Within PET-MAD-S 1.6 (machine-learned potential), Hf1 Si4 Ti2 W1 in Pmm2 (at 6 GPa) is found to have an average volume per atom of 15 Å3/atom.
Within vdW-DF-cx, KRb2Ag3O6 in C2/m (C2/m order with 67% unlike pairs) (remark: doubtful: it includes the strain energy of another functional's geometry) is found to have a ΔE<sub>f</sub> of -0.8 eV/atom.
Within GGA-PBEsol, Ag1 Bi2 Hg1 Sr2 in P3m1 (+1.5% biaxial (0001) strain at constant perpendicular cell length) is found to have a computed band gap E<sub>g</sub> of 0.0 eV.
In4AlP3Sb2 in Imm2 was studied in r²SCAN, where its polycrystalline longitudinal sound velocity equals 4.539 km s⁻¹, its aggregate shear-wave velocity V<sub>S</sub> equals 2.497 km s⁻¹ and its elastic Debye temperature θ<sub>D</sub> equals 272.6 K.
Ir2 Mg3 Sc3 in P-62m was studied in GGA-PBEsol, where its ΔE<sub>f</sub> equals -0.5 eV/atom.
Ge1 Pd1 Ti1 in Pnma was studied in MACE-MPA-0 (machine-learned potential), where its average volume per atom equals 16 Å3/atom. Experiment gives Ge1 Pd1 Ti1 (P-62m) a volume of 15.52 Å³/atom (293 K, diffraction).
Hf3Ti3CoSb2 in P-62m (on the lattice of Hf3Zr3CoSb2) was studied in GGA-PBEsol, where its stiffness matrix element C33 equals 140.0 GPa, its stiffness matrix element C44 equals 59.92 GPa, its Poisson's ratio (Hill) equals 0.242, its polycrystalline longitudinal sound velocity equals 4.228 km s⁻¹, its aggregate shear-wave velocity V<sub>S</sub> equals 2.466 km s⁻¹ and its elastic Debye temperature θ<sub>D</sub> equals 298.7 K.
Nb1 O4 Rb3 in I-42m (+3% isotropic strain within the (100) plane) was studied in SCAN, where its computed smallest valence-to-conduction band gap at the same k-point equals 3.602 eV.